According to rSCAN, GaSb in No. 187 has a calculated Eg of 0.00 eV. Experiment gives GaSb (zincblende, F-43m) a band gap of 0.81 eV (4 K).

At the RPBE level, B2NP in P-4m2 shows a lowest zone-centre optic mode frequency (negative when imaginary) of 413.3 1/cm.

At the r2SCAN level, Al2YLaO6 in No. 121 (-1.6% uniaxial strain along [100]) shows a hole eff. mass (directional harmonic avg.) of 1.013 mₑ.

At the PBE+D3(BJ) level, GaIn3Se4 in No. 156 shows a hole eff. mass (directional harmonic avg.) of 0.119 mₑ.

At the PBE level, hcp Ru in No. 194 shows a density of electronic states g(E) within roughly 0.2 eV on either side of the Fermi level of 0.770 states/eV per atom, a mean magnitude of the group velocity on the Fermi surface of 7.001 10⁵ m/s, a GH of 191.8 GPa, an E_VRH of 478.2 GPa, an elastic stiffness c11 of 562.7 GPa and an elastic stiffness c12 of 187.4 GPa. Measurements on Ru (P63/mmc) find a shear modulus of 173 GPa (hcp), a Young's modulus of 432 GPa (hcp), a C11 of 562.6 GPa (hcp) and a C12 of 187.8 GPa (hcp, single crystal, 298 K, adiabatic).

According to PBE, Zn2SSe in No. 160 (-0.8% uniaxial strain along [0001]) has an E(ε) − E(0) of 0.522 meV atom⁻¹ and an axial stress under uniaxial loading (tensile positive) of -0.940 GPa.

At the PBEsol level, InSc4YN6 in No. 5 shows a calculated Eg of 0.67 eV.

According to PBE, ZnCd4Mg2S7 in No. 166 (-2% biaxial strain in the (0001) plane) has an E(ε) − E(0) of 6.968 meV atom⁻¹ and a half-trace of the in-plane stress tensor (compression negative) of -2.960 GPa.